1. Br1 Cs1 O6 Ti1 in P312: DFT-r2SCAN (remark: doubtful) hole mass (harmonic mean over directions) 3.279 m_e
2. S1 Se2 Y2 in P-1: DFT-r2SCAN static dielectric constant 15.4
3. Al2 B1 Ga1 P4 in R3m: DFT-r2SCAN lattice constant a 3.716 Å, lattice constant c 36.72 Å, density 2.931 g/cm³, mean distance to the nearest neighbour 2.215 Å, shortest distance from Al to its first shell of neighbours 2.314 Å, longest distance from Al to its first shell of neighbours 2.372 Å
4. Cd1 Mg1 S3 Sn1 in P3m1, +1% (11-20) biaxial strain, out-of-plane dimension fixed: r²SCAN-L energy relative to the unstrained cell 1.649 meV/atom, mean in-plane stress, positive in tension 1.580 GPa
5. cotunnite-type ZrO2 in Pnma: PET-OMat-S (machine-learned potential) volume 10.3 Å³ per atom; vs experimental value: ZrO2 (P21/c): volume 11.72 Å³/atom (diffraction)
6. Mg2SiO4 in Cmc21: DFT-r2SCAN (remark: without LO-TO splitting) highest zone-center phonon 899 cm⁻¹; vs experimental value: Mg2SiO4 (spinel, Fd-3m): highest zone-centre phonon 837 cm⁻¹ (powder, micro-Raman)
7. Cd2 Hg1 Mg1 S4 in I-42m: DFT-r2SCAN formation energy -0.88 eV per atom
8. α-SnS in Pnma, +3% biaxial strain in the (100) plane: DFT-HSE06 (remark: doubtful: the result may owe much to the strain of another method's geometry) calculated smallest direct gap 1.819 eV; vs experimental value: unstrained SnS (alpha-SnS, orthorhombic Pnma): smallest direct gap 1.3 eV (single crystal, 300 K, spectroscopic ellipsometry)
9. Cl4 Li2 Zn1 in P-42m: DFT-PBEsol (remark: doubtful: two programs disagree under PBEsol) highest zone-centre vibration of the computed cell 364.0 cm⁻¹
10. Ag2 K2 S4 Ti1 in C222: r²SCAN+rVV10 (remark: doubtful: it includes the strain energy of another functional's geometry) formation energy -1.17 eV per atom
11. As2 H2 K3 Rb1 Zn2 in Pm, -1.2% uniaxial deformation along [001]: DFT-PBEsol static dielectric constant 10.3
12. Cs1 Li1 S1 in P4/nmm: DFT-PBEsol formation energy -1.23 eV per atom